Simulation summary

We ran r²SCAN on cubic Zr$_6$AgZn [#200] and found that its lattice parameter along the a axis is 5.518 Å, its density ρ is 7.123 g/cm³ and its nearest-neighbor distance averaged over all atoms is 2.833 Å. We ran HSE06 on monoclinic KAuPSe$_3$ [#12] and found that its calculated smallest valence-to-conduction band gap at the same k-point is 2.084 eV. Experiment gives it a band gap of 1.93 eV (powder, 295 K, diffuse reflectance absorption edge). We ran BEEF-vdW on orthorhombic SiO$_2$ [#19] and found that its calculated E$_g$ is 5.69 eV. Experiment gives SiO2 (amorphous, fused silica) a band gap of 8.9 eV. When orthorhombic Zn$_2$SnGeN$_4$ [#31] (+2.25% (010) biaxial strain) is calculated with DD-r²SCANH, the calculated smallest valence-to-conduction band gap at the same k-point is 1.712 eV. We ran HSEsol on Ru3RhCo6 [P3m1] (+3% uniaxial strain along [1-100]) and found that its calculated E$_g$ is 0.00 eV. When tetragonal NaLaTi$_2$O$_6$ [#123] is calculated with revTPSS (remark: doubtful: it includes the strain energy of another functional's geometry), the ΔH$_f$ is -3.08 eV per atom. When Sn3Se2Te [P-3m1] (started as P3m1) is calculated with r²SCAN+rVV10, the density ρ is 6.242 g/cm³, the nearest-neighbor distance averaged over all atoms is 3.031 Å, the lattice parameter along the a axis is 4.325 Å, the lattice parameter c is 10.54 Å and the shortest Sn–X distance (X any atom) is 3.009 Å. We ran SevenNet-l3i5 (machine-learned potential) on monoclinic CO$_2$ [#9] and found that its ΔH$_f$ is -0.80 eV per atom. When monoclinic C$_4$H$_6$ [#12] is calculated with LDA, the average volume per atom is 7.6 A^3/atom. When tetragonal Li$_2$BaNb$_2$O$_7$ [#139] is calculated with PBEsol, the ΔH$_f$ is -2.79 eV per atom. We ran PBEsol on tetragonal Fe$_5$RhPt$_2$ [#139] (+1% (001) biaxial strain) and found that its lattice parameter along the a axis is 5.319 Å, its lattice parameter c is 7.227 Å, its density ρ is 12.54 g/cm³, its nearest-neighbor distance averaged over all atoms is 2.608 Å, its smallest first-neighbour distance of iron is 2.608 Å and its longest Fe bond length in the first coordination shell is 2.660 Å. When tetragonal AlVTa$_2$O$_8$ [#82] is calculated with SevenNet-l3i5 (machine-learned potential), the average volume per atom is 10.2 A^3/atom. When monoclinic TaNb$_5$C$_3$S$_6$ [#8] is calculated with r²SCAN+D3(BJ), the calculated E$_g$ is 0.00 eV. We ran EAM (force field) on orthorhombic Ta$_3$Mo$_5$ [#44] (+1% (100) biaxial strain) and found that its strain energy E$_s$ is 3.741 meV atom⁻¹ and its average of the two in-plane principal stresses (tension taken as positive) is 3.633 GPa. We ran HSE06 on orthorhombic Ti$_5$Fe$_3$ [#65] (remark: doubtful: it includes the strain energy of another functional's geometry) and found that its ΔH$_f$ is 0.22 eV per atom. We ran r²SCAN on HfNbMo2N4 [P-3m1] and found that its lattice parameter along the a axis is 2.970 Å, its lattice parameter c is 22.11 Å, its density ρ is 10.21 g/cm³ and its nearest-neighbor distance averaged over all atoms is 2.173 Å. When monoclinic Li$_2$AgAsSeS$_3$ [#8] (+1.2% (100) biaxial strain) is calculated with HSE06, the calculated smallest valence-to-conduction band gap at the same k-point is 2.768 eV, the strain energy E$_s$ is 1.160 meV atom⁻¹ and the average of the two in-plane principal stresses (tension taken as positive) is 0.785 GPa. We ran PBEsol on rhombohedral MgB$_2$GeO$_6$ [#148] and found that its optical transition energy (median) is 11.40 eV. We ran GW (G₀W₀@r²SCAN) on Ba3Sn2GeF18 [R32] and found that its onset energy of strong light absorption (abs. coeff. 10/μm) is 10.69 eV, its optical reflectance for 589 nm light is 2.387 %, its refractive index at 589 nm is 1.365, its 589 nm extinction coefficient is 0.000, its refractive index at 193 nm is 1.412 and its 193 nm extinction coefficient is 0.000. We ran TASK on CaAgTeF [P4/nmm] (+1% uniaxial strain along [001], other dimensions held) (remark: doubtful) and found that its directionally averaged hole effective mass (harmonic mean) is 0.597 m_e. When cubic diamond (C) is calculated with r²SCAN, the calculated smallest valence-to-conduction band gap at the same k-point is 5.843 eV. In the lab, C (Fd-3m) shows a smallest direct gap of 7.3 eV (ultraviolet reflectance with Kramers-Kronig analysis). When trigonal SrZrTeO$_6$ [#149] is calculated with MACE-MPA-0 (machine-learned potential), the C44 is 32.83 GPa, the ν$_H$ is 0.293, the polycrystalline longitudinal sound velocity is 5.359 km/s, the transverse wave speed c$_T$ in a polycrystalline solid is 2.898 km/s and the Θ$_D$ (elastic) is 385.5 K. When triclinic TlIBr$_6$ [#2] is calculated with WC (remark: doubtful: it includes the strain energy of another functional's geometry), the ΔH$_f$ is -0.41 eV per atom. We ran PBEsol on Ge2SSeTe2 [P2] and found that its average volume per atom is 29.2 A^3/atom.